Calculated properties

hybrid DFT (HSE06) gives the (100) surface of Zr3Fe intermetallic (Cmcm, No. 63) (8.1 Å film) (remark: doubtful: it includes the strain energy of another functional's geometry) an E_surf of 1.1 J m⁻². HISS gives K2NaNbSe4 (I-42m) a calculated lowest direct bandgap of 2.711 eV and a reciprocal of the direction-averaged inverse hole effective mass of 0.867 m_e. DFT (r2SCAN) gives neutral interstitial N in calcium palladium nitride (Ca4Pd2N) (I4/mmm, No. 139) (35-atom cell) a density of states within about 0.4 eV of the Fermi energy of 0.343 states/eV per atom. EV93 predicts that Al4PAsSb2 (P3m1) (remark: doubtful) has an ε_∞ (isotropic average) of 9.472 and a n_∞ (orientational average) of 3.078. SOGGA gives In substituting for Ag (13-fold site) in Pd2Ag7 (P-62m) (1 in 21) (remark: doubtful: it includes the strain energy of another functional's geometry) a substitutional energy of -0.9 eV. DFT (r2SCAN) gives scandium cobalt carbide (ScCoC2) (P4/nmm, No. 129) a density of states within about 0.2 eV of the Fermi energy of 0.135 states/eV per atom. hybrid DFT (HSE06) predicts that a neutral Br vacancy (site 1 of 2) in CsCuBr3 (I4/mmm) (30-atom cell) (remark: doubtful: the moment doesn't fit the electron count, so bands are partly filled on this k-mesh) has a calculated largest gap near E_F of 0.468 eV, a calculated energy separation between the highest filled and lowest empty states of 0.000 eV, a net magnetic moment of the simulation cell (spin only) of 0.500 Bohr magnetons and a highest spin moment of any atom of 0.577 Bohr magnetons. Measurements on undoped CsCuBr3 (orthorhombic, face-sharing octahedral dimers, C2221) find a band gap of 1.8 eV (powder, 300 K, diffuse reflectance UV-Vis). rVV10 predicts that Zr2TaSeS4Te (Cm) has a bulk modulus B of 35 GPa. HSE06+D3(BJ) gives a 2D sheet of Nb2CSTe (P3m1, No. 156) (2 layers) (remark: doubtful) a vacuum work function of 5.8 eV. PBEsol+D3(BJ) gives BaLaS2F (100) (P4/nmm, No. 129) (4.2 Å film) an E_surf of 0.9 J m⁻². DFT (PBEsol) gives Y4N2S2Se (C2/m, No. 12) a lowest zone-centre optic mode frequency (negative when imaginary) of 102.7 cm⁻¹. MEAM (force field) predicts that Ag5Cu4 (Fmmm) has an average volume per atom of 15 A^3/atom.